Simulation summary

Formula & Symmetry & Case & Functional & Remark & Highest phonon wavenumber at q = 0 (without LO–TO splitting) [cm-1] & experiment \\
\hline
AgTa$_{2}$ & P$\bar{3}$m1 & using the Mo$_{2}$Ag cell parameters & GGA-PBEsol & without LO-TO splitting & 190 & - \\
B3 BeTe & - & - & GGA-PBEsol & without LO-TO splitting & 477 & BeTe (F-43m): highest zone-centre phonon = 461 cm⁻¹ (film, Raman scattering) \\
BiCsSe$_{2}$ & R$\bar{3}$m & - & GGA-PBEsol & without LO-TO splitting & 152 & - \\
PbSb2O6-type SrSb$_{2}$O$_{6}$ & P$\bar{3}$1m & - & GGA-PBEsol & without LO-TO splitting & 648 & - \\
AlAs & - & - & GGA-PBEsol & without LO-TO splitting & 354 & highest zone-centre phonon = 363 cm⁻¹ (zinc blende, Raman) \\
InGaNAs & Pmm2 & - & GGA-PBEsol & without LO-TO splitting & 443 & - \\
Cu$_{2}$CaSb$_{2}$ & P$\bar{3}$m1 & - & GGA-PBEsol & without LO-TO splitting & 208 & - \\
InBiAu & F$\bar{4}$3m & - & PET-OMat-S (machine-learned potential) & without LO-TO splitting & 88 & - \\
3C-SiC & F-43m & at 5 GPa & Tersoff (force field) & without LO-TO splitting & 1016 & SiC (3C (zinc blende), F-43m) at ambient pressure: highest zone-centre phonon = 797.5 cm⁻¹ (292 K, FTIR reflectance) \\
ordered Cd$_{0.5}$Zn$_{0.5}$S & P$\bar{4}$m2 & +1.2% (001) biaxial strain & GGA-PBEsol & without LO-TO splitting & 301 & - \\
tetragonal PdO & - & - & GGA-PBEsol & without LO-TO splitting & 600 & highest zone-centre phonon = 651 cm⁻¹ (single crystal, polarized Raman scattering) \\
Al$_{2}$CuNi & P4/mmm & - & GGA-PBEsol & without LO-TO splitting & 358 & - \\
Al$_{2}$Nb$_{4}$CN & P$\bar{3}$m1 & - & PET-MAD-S 1.6 (machine-learned potential) & without LO-TO splitting & 628 & - \\
Ru$_{3}$TaAl$_{2}$ & P4/mmm & - & r²SCAN & without LO-TO splitting & 383 & - \\
YTlTe$_{2}$ & R$\bar{3}$m & - & GGA-PBEsol & without LO-TO splitting & 176 & - \\
FeSi-type RuSi & P2$_{1}$3 & - & PET-OMAD-S (machine-learned potential) & without LO-TO splitting & 434 & - \\